* MgCd₃ZnTe₅ [#8]: SevenNet-l3i5 (machine-learned potential) formation energy -0.55 eV per atom
* Co3Ag [Imm2]: MACE-MPA-0 (machine-learned potential) G_Hill 44.05 GPa, Hill Young's modulus EH 120.7 GPa, ν_VRH 0.370, polycrystalline P-wave velocity 4.815 km s⁻¹, S-wave velocity of the polycrystalline material 2.186 km s⁻¹, Debye temperature from elastic constants 313.5 K
* ZrSnSe₄ [#82], +1.5% biaxial strain in the (110) plane: SevenNet-0 (machine-learned potential) strain energy per atom 0.665 meV per atom, ⟨σ∥⟩ (tension positive) 0.216 GPa
* ScLuF₆ [#10]: DFT-PBE (remark: doubtful) mh* (harmonic average over directions) 1.998 m0
* BaSrHf₂O₆ [#25], +1.2% uniaxial strain along [001]: DFT-PBE longest Ba–X distance (X = first-shell neighbor) 3.015 Å, average strain perpendicular to the loading direction -0.291 %
* SnFe3Ge2 [P-6m2], spins alternating (0001) planes: DFT (LDA) total magnetic moment per atom 0.00 μB/atom
* HfSSe [#12], +2.4% shear strain between [010] and [100]: optB86b-vdW mh* (harmonic average over directions) 0.283 m0
* Na3Cl2Br [P-6m2]: DFT-PBEsol mh* (harmonic average over directions) 1.057 m0, G_Hill 10.80 GPa, Hill Young's modulus EH 28.15 GPa, elastic stiffness constant C11 39.62 GPa, elastic stiffness constant C12 16.93 GPa
* zinc-blende MgS: PET-OMat-S (machine-learned potential) (remark: without LO-TO splitting) top zone-centre optical mode 322 cm⁻¹; vs observed: MgS (Fm-3m): highest zone-centre phonon 240 cm⁻¹ (infrared spectroscopy)
* In₂Ga₂SeTe₃ [#25], at 1.5 GPa: DFT-PBEsol density of states N(E) averaged over approximately EF ± 0.2 eV 0.391 states/eV per atom
* NaGa₄ [#139], +1% uniaxial strain along [001]: DFT-PBEsol mean atomic volume 20.0 Å³/atom; vs observed: unstrained NaGa4 (I4/mmm): volume 19.96 Å³/atom (diffraction)
* LiAgCl₂ [#166], -1% uniaxial strain along [0001]: PBE+D3(BJ) mean atomic volume 18.7 Å³/atom
* BaNi₂Hf₂O₈ [#148]: DFT-r2SCAN total magnetic moment per atom 0.00 μB/atom
* InAl₃O₆ [#146]: DFT-r2SCAN formation energy -2.94 eV per atom
* Ba₃GeO₅ [#140], +1.5% biaxial strain in the (001) plane, other dimensions held: PET-OMat-S (machine-learned potential) strain energy per atom 3.474 meV per atom, ⟨σ∥⟩ (tension positive) 1.993 GPa
* Zr₂VRu₃Si₃ [#38], +5.4% shear strain between [100] and [010]: PET-OMat-S (machine-learned potential) strain energy per atom 15.95 meV per atom, tangential stress 6.200 GPa
* Co₃Ge₂ [#187]: DFT-PBEsol mean atomic volume 12.5 Å³/atom
* simple cubic Bi [#221]: LAK density of states N(E) averaged over approximately EF ± 0.2 eV 0.594 states/eV per atom, average electron speed at the Fermi level 16.33 10⁵ m/s
* Ga₇AlP₆Sb₂ [#6], -1% biaxial strain in the (001) plane: DFT-PBEsol longest Al–X distance (X = first-shell neighbor) 2.561 Å, strain along the (001) plane normal 0.753 %
* ScGe₂SbTe₅ [#156]: rev-vdW-DF2 effective mass of electrons 0.26 m0
* InGaN₂ [#115], +1% uniaxial strain along [100]: PBE+D3(BJ) strain energy per atom 0.791 meV per atom, uniaxial normal stress (compression negative) 1.906 GPa
* fluorite-type CoSi₂: PET-MAD-S 1.6 (machine-learned potential) (remark: without LO-TO splitting) top zone-centre optical mode 305 cm⁻¹
* osbornite (TiN), -3.6% uniaxial strain along [111]: DFT-PBE mean atomic volume 9.4 Å³/atom; vs observed: unstrained TiN (Fm-3m): volume 9.51 Å³/atom (diffraction)
* In₃GaN₃As [#156], -1% biaxial strain in the (11-20) plane: GFN1-xTB (tight binding) minimum optical phonon frequency ω_min at the Γ point (imaginary modes negative) 20.19 cm⁻¹